Simulation summary

- intermetallic Sr3Ni4Zn4 (Immm): r²SCAN G-modulus 24 GPa, Young's modulus 63 GPa
- aluminum rhodium oxide AlRhO3 (P63/mmc): HSE calculated bandgap energy 3.85 eV
- gadolinium manganese silicide GdMnSi (P4/nmm): r²SCAN+rVV10 plasma frequency ω_p along a 1.54 eV, b-axis plasma energy ħω_p 1.54 eV, plasma frequency ω_p along c 1.47 eV, max. eigenvalue of the ω_p tensor 1.54 eV, squared plasma energy (ħω_p)² of the majority spin channel less that of the minority channel 0.4 eV²
- BiScSe (Pnma): r²SCAN compression modulus 42 GPa
- Ag2CuAsS4 (Pmn21): r²SCAN static relative permittivity 11.8
- iron aluminum germanide Fe3Al2Ge (P-3m1), double counting: fixed, bands: r2scan, kelvin: 600, wavelength: 5000: r²SCAN+DMFT at 600 K with a fixed double counting, paramagnetic, from the conductivity under 0.5 eV DMFT plasma energy from the partial conductivity sum rule with a cutoff of 0.5 eV 4.35 eV
- GeCl (R-3m): r²SCAN+D4 lowest Γ-point optical vibrational wavenumber 41 cm-1, highest zone-centre vibrational frequency including the LO shift 436 cm-1, out-of-plane static relative permittivity ε_r 3.94
- rubidium potassium molybdenum chloride Rb2KMoCl6 (Fm-3m): HSE magnetization M 0.00 μ_B/atom
- calcium palladium oxide Ca4PdO6 (R-3c): r²SCAN average volume per atom 12.6 Å3/atom
- Ni3Cu4 (I4/mmm): r²SCAN ΔH_f 0.03 eV per atom
- scandium hafnium silicide ScHf5Si4 (P4/m), (201) facet: r²SCAN E_surf 1.98 J/m^2
- strontium iridium silicide SrIrSi3 (I4mm): r²SCAN hyperbolic bandwidth 0.00 eV, chroma √(a*² + b*²) 11, L* value 80, CIELAB red–green component 1, b* component in CIE L*a*b* color space 11, minimum plasma energy over polarizations 4.08 eV
- β-GaS (P63/mmc): AMSET without the carriers' screening of phonons (r²SCAN's bands fitted to HSE06's, with spin-orbit coupling) fraction of electron scattering due to polar phonons in the pure crystal at 600 K 90 %, n-type power factor anisotropy at 600 K (AMSET, best-axis peak over worst-axis value at the same doping) 1.4, AMSET-calculated best-axis power factor (PF) at 600 K, maximized over electron concentration 26.3 μW/(cm K²), σ (AMSET, n_e = 10¹⁹ cm⁻³, T = 600 K) 41 S/cm, μ_e (n = 10¹⁹ cm⁻³, 600 K, AMSET) 26 cm²/(V s)
- magnesium mercury telluride Mg2HgTe3 (Cc): AMSET without the carriers' screening of phonons (r²SCAN's bands fitted to HSE06's, with spin-orbit coupling) μ_e (AMSET, 600 K) 76 cm²/(V s), (S²σ)_max (n-type, T = 600 K, AMSET) 2.9 μW/(cm K²), S (AMSET, n_e = 10¹⁹ cm⁻³, T = 600 K) -171 uV/K, peak n-type ZT at 600 K with an assumed lattice thermal conductivity 0.15, μ_e (AMSET, 600 K, second-best axis) 70 cm²/(V s), inverse electron lifetime due to polar phonons in the impurity-free crystal at 600 K 120.7 per ps
- potassium platinum carbide K2PtC2 (P-3m1): HSE calculated smallest valence-to-conduction band separation at the same k-point 1.69 eV
- SbTe (P-3m1): r²SCAN current spin polarization P (majority minus minority) 0.00 %, lowest intraband plasma frequency over all polarization directions 0.29 eV, max. eigenvalue of the ω_p tensor 0.52 eV, resistivity times electron mean free path along the axis where the product is smallest 818.6 10⁻¹⁶ Ω m², RMS Fermi velocity v_F,rms 4.01 10⁵ m/s, plasma frequency ω_p along a 0.52 eV
- zircon-type NbBO4: G0W0@r²SCAN electron complexity factor (G0W0) 3.1, m_e* (G0W0, lightest direction) 4.29 m0, G0W0 electron effective mass along the heaviest direction 5.43 m0, assured electron Fermi-surface complexity factor N_v*K* at the G₀W₀ level 3.1, assured conduction-band density of states effective mass in the G0W0 approximation 8.65 m0
- PbNd2Si2Se8 (Cc): r²SCAN+rVV10 G-modulus 16 GPa, Young's modulus 43 GPa
- CaCr2O4 (Pnma): r²SCAN maximum magnetic moment on an individual atom 2.39 μ_B, spontaneous magnetization 0.00 T, energy by which FM order is favored over the best competing order -24 meV per magnetic atom [measured: ordered moment 2.88 μB (for Cr, 1.5 K, neutron powder diffraction)]
- orthorhombic antiperovskite Sr3SiO, (110) facet: r²SCAN E_surf 0.82 J/m^2
- Ti9O2N4 (P-3c1): r²SCAN, harmonic ω_max (r2SCAN) 645 cm-1, ω_min at cell-doubling q-points (r2SCAN, negative if imaginary) 57 cm-1, upper edge divided by lower edge of the lowest-frequency gap in the r2SCAN phonon spectrum (set to 1 without a gap) 1.05, harmonic ρc_v(298 K) from r2SCAN 2.845 MJ/(m³·K)
- Hg2GeSiP4 (I-4): AMSET without the carriers' screening of phonons (r²SCAN's bands fitted to HSE06's, with spin-orbit coupling) AMSET hole drift mobility at T = 900 K 28 cm²/(V s), p-type PF_max (AMSET, 900 K) 36.7 μW/(cm K²), S (AMSET, p = 10¹⁹ cm⁻³, T = 900 K) 460 uV/K, maximum p-type thermoelectric figure of merit at 900 K (assumed κ_L) 1.43, hole mobility μ_h at 900 K along the second-highest-mobility axis (AMSET) 26 cm²/(V s), polar optical phonon scattering rate of holes in the pure crystal at 900 K 98.1 per ps
- barium aluminum oxide BaAl2O4 (P63), (0001) facet: r²SCAN E_surf 1.25 J/m^2
- Ge2Te3 (P-31m): HSEsol calculated bandgap energy 0.00 eV
- SiSe (Pmna): HSE calculated smallest valence-to-conduction band separation at the same k-point 1.10 eV, bandgap calculated with spin–orbit coupling (SOC) 1.09 eV
- Sc3BO6 (Cmc21): r²SCAN r2SCAN BTE mean free path Λ_50 at 50% thermal conductivity accumulation at 300 K 28.3 nm, average lattice thermal conductivity κ_L at 300 K without isotope scattering (Boltzmann transport equation, r2SCAN) 5.94 W m-1 K-1, r2SCAN BTE 4ph share of heat-carrying phonon scattering at T = 300 K 6.0 %
- Y3CSb (P4/mbm): r²SCAN hyperbolic bandwidth 0.00 eV, chroma √(a*² + b*²) 7, L* value 65, CIELAB red–green component 5, b* component in CIE L*a*b* color space 4, minimum plasma energy over polarizations 3.17 eV
- magnesium cadmium zinc sulfide MgCdZn2S4 (I-42m): r²SCAN+rVV10 average volume per atom 21.4 Å3/atom
- La8Ge5Se (I-4): r²SCAN ΔH_f -1.12 eV per atom
- mercury tungsten oxide Hg2WO4 (C2/c): perturbation theory (r²SCAN+U) ion-clamped dielectric constant passed to AMSET 5.6
- AgIn2PS2 (I-4m2): HSE calculated smallest valence-to-conduction band separation at the same k-point 1.19 eV
- strontium titanium oxide Sr3TiO5 (I4/mcm), gap: own, wavelength: 589, thickness: 500: r²SCAN with independent particles and r²SCAN's gap, where absorption reaches 1 per μm (remark: 0.34 eV above the gap) absorption onset (α = 1 μm⁻¹) 3.81 eV